V2CuC [#160] by PBEsol => orientationally averaged ρλ figure of merit 8.445 10⁻¹⁶ Ω m², in-plane ρλ product 7.989 10⁻¹⁶ Ω m², c-axis resistivity–mean free path product 9.534 10⁻¹⁶ Ω m², Poisson's ratio from the Hill-averaged bulk and shear moduli 0.357, polycrystalline longitudinal elastic wave velocity vl 6.340 km/s, isotropic aggregate VS 2.986 km/s
Pb2HfTiO6 [#146], on the lattice of Pb2HfZrO6 by LDA => calculated minimum direct energy gap 2.530 eV
FePd2Al3 [#164] by r2SCAN (remark: not the ground state) => volumetric mass density 7.119 g/cc, mean nearest-neighbour distance 2.569 Å, cell parameter a 4.253 Å, unit cell dimension c 5.207 Å, average nearest-neighbor distance around Fe (CN = 8) 2.589 Å, average nearest-neighbor distance around Pd (CN = 8) 2.612 Å
V3NbC2N2 [#25] by PBEsol => polycrystalline longitudinal elastic wave velocity vl 9.213 km/s, isotropic aggregate VS 5.285 km/s, Debye temperature from elastic wave velocities 831.9 K
AlInGaBSb2As2 [#6] by rev-vdW-DF2 (remark: doubtful: it includes the strain energy of another functional's geometry) => energy relative to the composition-weighted average of AlInGaBAs4 and AlInGaBSb4 in their Pm forms 22.45 meV per atom
RbHgBiCl6 [#149] by MS-PBEl => ΔHf -1.06 eV per atom
GeO2 [#33], -1% uniaxial strain along [100] by r2SCAN => lowest ω_opt(Γ) (< 0 if imaginary) 86.75 cm-1, orientationally averaged electronic relative permittivity εr,∞ 2.697, directionally averaged long-wavelength refractive index 1.642; vs measured: unstrained GeO2 (P42/mnm): electronic permittivity 4.1 (in the basal plane); unstrained GeO2 (amorphous): refractive index 1.6
NbVN2 [#156], on the lattice of NbAlN2 by PBEsol => phonon-limited in-plane resistivity ρab at 300 K 110.3 uOhm cm, c-axis ρe-ph at 300 K 78.45 uOhm cm, electron-phonon interaction constant lambda 1.275, mean free path of electrons at 300 K 1.569 nm
CdAlAsTe [#160] by M08-HX => calculated E_gap 3.60 eV
ScSF [P4/nmm] by Hartree-Fock+SOC => V/N 14.7 Å^3/atom
Ti2Zr3S4Se6 [#156] by rVV10 => DOS within ~0.4 eV of EF 0.302 states/eV per atom
Ca3BPO3 [#194] by LDA (remark: doubtful: it includes the strain energy of another functional's geometry) => ΔHf -2.61 eV per atom